Calculated properties

rhombohedral Br₂Ca₃S₂ (R-3m) by HSE06 → calculated smallest valence-to-conduction band separation at the same k-point 4.93 eV
V2O5 (C2) by HSE06 → calculated smallest valence-to-conduction band separation at the same k-point 2.49 eV [measured: V2O5 (Pmmn): smallest direct gap = 2.3 eV (powder, diffuse reflectance)]
orthorhombic CsCuI₃K (Cmcm), treated as non-magnetic by r2SCAN+rVV10 → calculated smallest valence-to-conduction band separation at the same k-point 2.69 eV
trigonal Cl₄Gd₂O₂Sn (P-3m1) by r2SCAN+rVV10 → calculated smallest valence-to-conduction band separation at the same k-point 3.13 eV
Cs2CaTa2O7 (R-3m) by HSE06 → calculated smallest valence-to-conduction band separation at the same k-point 5.37 eV, ρ 4.67 g cm⁻³, energy relative to competing phases 86 meV per atom
monoclinic Na₂Cr₂O₇ (sodium dichromate(VI)) (C2/m) by HSE06 → calculated smallest valence-to-conduction band separation at the same k-point 4.01 eV
orthorhombic CO₅Pb₃ (Pna2₁) by HSE06 → calculated smallest valence-to-conduction band separation at the same k-point 3.59 eV
hexagonal Cr₄N₅Nb (P-6m2) by HSE06 → calculated smallest valence-to-conduction band separation at the same k-point 0.69 eV